First-principles data

Task: estimate the r²SCAN result for arsenopyrite-type FeAsTe (remark: without LO-TO splitting).
Answer: highest-frequency Γ mode without LO–TO splitting 324 cm^-1

Task: estimate the r²SCAN result for Rb2HfGe3O9 (P63/m) (remark: without LO-TO splitting).
Answer: highest-frequency Γ mode without LO–TO splitting 958 cm^-1

Q: What does r²SCAN give for SmBiV2O8 (I-4m2, no. 119) (remark: without LO-TO splitting)?
A: The highest-frequency Γ mode without LO–TO splitting is 938 cm^-1.

Q: What does r²SCAN give for sulvanite-type Cu3NbSe4 (remark: without LO-TO splitting)?
A: The highest-frequency Γ mode without LO–TO splitting is 316 cm^-1.

Task: estimate the r²SCAN result for Na2ZrTeO6 (R-3, no. 148) (remark: without LO-TO splitting).
Answer: highest-frequency Γ mode without LO–TO splitting 855 cm^-1

Task: estimate the r2SCAN+rVV10 result for SrSnP2Se6 (P21) (remark: without LO-TO splitting).
Answer: highest-frequency Γ mode without LO–TO splitting 478 cm^-1

Task: estimate the r2SCAN+rVV10 result for Cs3LaI4Br2 (P21/c, no. 14) (remark: without LO-TO splitting).
Answer: highest-frequency Γ mode without LO–TO splitting 149 cm^-1

When ZnGa2O4 (Fd-3m) is measured, the highest zone-centre phonon is 706 cm⁻¹ (powder, Raman).
Q: What does r²SCAN give for ZnGa2O4 spinel (remark: without LO-TO splitting)?
A: The highest-frequency Γ mode without LO–TO splitting is 709 cm^-1.